DFT results

| Compound | Space group | System | Functional | Remark | Result | expt. |
|---|---|---|---|---|---|---|
| PbCuSbTe3 | P21/m | on the lattice of BaCuSbTe3 | HSE06 | - | calculated band gap 0.80 eV | - |
| SnGe$_{2}$STe$_{2}$ | P-3m1 | - | mBEEF | doubtful: it includes the strain energy of another functional's geometry | formation energy from the elements -0.05 eV/atom | - |
| AsNS2F6 | C2/m | at 2 GPa | HSE06+D3 | - | calculated band gap 3.40 eV | - |
| In$_{2}$CS | I-42d | - | r²SCAN | - | atomic volume 20.8 A^3/atom | - |
| CoPt$_{6}$In | P4/mmm | +1% (001) biaxial strain | optB88-vdW+SOC | not the ground state | net magnetic moment μ 0.35 μ_B/atom | - |
| Fe$_{3}$N$_{2}$ | I4/mmm | FM | r²SCAN | - | atomic volume 9.6 A^3/atom | - |
| NbPt$_{3}$ | I4/mmm | +2.4% (001) biaxial strain | HSE06 | doubtful: the average over energy may be far from the value at the Fermi level itself, and can even change the other way | DOS near E$_{F}$ (about ±0.2 eV) 0.294 states/eV per atom | - |
| CdMg$_{5}$Te$_{6}$ | P3m1 | - | LDA | - | calculated band gap 1.70 eV | - |
| Ta$_{6}$FeBi$_{2}$ | P-62m | - | r²SCAN | - | ρ$_{calc}$ 15.39 g/cm³; average nearest-neighbor distance 2.689 angstrom; a-axis lattice constant 7.491 angstrom; unit-cell parameter c 3.462 angstrom; mean radius of the first coordination shell around the tantalum site 3.013 angstrom | - |
| HfMoSn$_{2}$Se$_{8}$ | C2/m | - | rev-vdW-DF2 | - | DOS near E$_{F}$ (about ±0.4 eV) 0.499 states/eV per atom; spin polarisation in the vicinity of the Fermi level 7.54 %; maximum local spin moment 0.427 μB | - |
| CdI2-type NiO$_{2}$ | - | +1.6% axial strain along [1-100] at fixed cross-section | rVV10 | doubtful: it relaxed to a cell whose proportions differ from the given one's by over 8% | hole eff. mass (directional harmonic avg.) 3.183 m_e; strain energy per atom 2.670 meV atom⁻¹; axial stress under uniaxial loading (tensile positive) 5.290 GPa | - |
| Mg$_{4}$ZnSeTe$_{4}$ | Cm | - | PBEsol+D4 | doubtful | hole eff. mass (directional harmonic avg.) 0.389 m_e | - |
| PtBiSn$_{6}$ | R-3 | - | LDA | - | DOS near E$_{F}$ (about ±0.2 eV) 0.477 states/eV per atom | - |
| TaIr$_{5}$ | C2/m | - | PET-OMat-S (machine-learned potential) | - | bulk modulus 313 GPa | - |
| Ta$_{4}$Cr$_{3}$C$_{7}$ | R3 | collinear up-up-down state | LDA | doubtful | atomic volume 9.8 A^3/atom | - |
| Eu | P63/mmc | - | PBEsol | - | mean Fermi speed 2.407 10⁵ m/s; spin polarisation in the vicinity of the Fermi level 39.20 %; polycrystalline shear modulus in the Voigt-Reuss-Hill approximation 12.18 GPa; Young's modulus (Voigt–Reuss–Hill average) 29.14 GPa; C11 31.95 GPa; C12 10.72 GPa | Eu (Im-3m): shear modulus 7.9 GPa, Young's modulus 18.2 GPa (CRC handbook value) |